| compound | symmetry | case | theory | volume [Å³/atom] | measured |
|---|---|---|---|---|---|
| Cd₃Br₄Cl₂ | P1̄ | (100)-plane biaxial strain: -2.4% | LDA | 26 | - |
| cupric oxide | P4₂/mmc | - | GGA-PBEsol | 11 | CuO (C2/c): volume = 10.13 Å³/atom (diffraction) |
| Li2GeTeO6 | R3 | -1.5% biaxial strain in the (11-20) plane | PET-OMat-S (machine-learned potential) | 10 | - |
| copper thiophosphate | Pm | - | GGA-PBEsol | 17 | Cu3PS4 (Pmn21): volume = 17.52 Å³/atom (diffraction) |
| Si₃CSn₂ | P3m1 | - | GGA-PBEsol | 21 | - |
| Zn₃S₂Se | P3m1 | - | PBE+D3(BJ) | 20 | - |
| ordered Ga₀.₂₅In₀.₂₅Al₀.₅N | P4/mmm | - | GGA-PBEsol | 10 | - |
| ZrNiSi₂ | Pmn2₁ | -1.5% [001] uniaxial strain | GGA-PBE | 14 | - |
| TiRu2Ag | Fm-3m | - | GGA-PBEsol | 15 | - |
| CuBr | Pa-3 | at 6 GPa | GFN1-xTB (tight binding) | 20 | CuBr (F-43m) at ambient pressure: volume = 23.03 Å³/atom (diffraction) |
| GaAlBN₃ | Cm | at 4 gigapascals | rev-vdW-DF2 | 9 | - |
| NaLaSn₂O₆ | I4̄2m | (110)-plane biaxial strain: +2% | MACE-MPA-0 (machine-learned potential) | 14 | - |
| Ni | Im-3m | - | GGA-PBE | 11 | Ni (Fm-3m): volume = 10.94 Å³/atom (293 K, diffraction) |
| NbV₃Si₄ | Pmmm | - | r²SCAN | 13 | - |
| marcasite-type nickel diantimonide | - | (010)-plane biaxial strain: -0.8% | r²SCAN | 21 | unstrained NiSb2 (Pnnm): volume = 19.00 Å³/atom (diffraction) |
| cubic silver oxide | Pn3̄m | (001)-plane biaxial strain: -0.8% | MACE-MPA-0+D3(BJ) (machine-learned potential) | 18 | unstrained Ag2O (Pn-3m): volume = 17.50 Å³/atom (diffraction) |
| ordered Hg₂SnS₂.₅Te₀.₅ | P3m1 | at 2 gigapascals | MACE-MPA-0 (machine-learned potential) | 23 | - |
| ordered MoS₁.₂₅Se₀.₇₅ | Pm | ordering with Pm symmetry, 35% of pairs unlike | LDA | 18 | - |
| Fe₅CoSe₆ | P3̄m1 | - | PET-OMat-S (machine-learned potential) | 16 | - |
| InGaSe2 | I222 | - | SevenNet-0 (machine-learned potential) | 27 | - |
| Zn3SeTe2 | C2/m | - | GGA-PBEsol | 21 | - |
| Nb | Im-3m | - | MEAM (force field) | 18 | volume = 17.98 Å³/atom (diffraction) |
| corundum-type rhodium(III) oxide | - | (0001)-plane biaxial strain: +1.6% | SevenNet-0+D3(BJ) (machine-learned potential) | 11 | - |
| Ir5CoSi2Ge | Pm | - | MACE-MPA-0 (machine-learned potential) | 14 | - |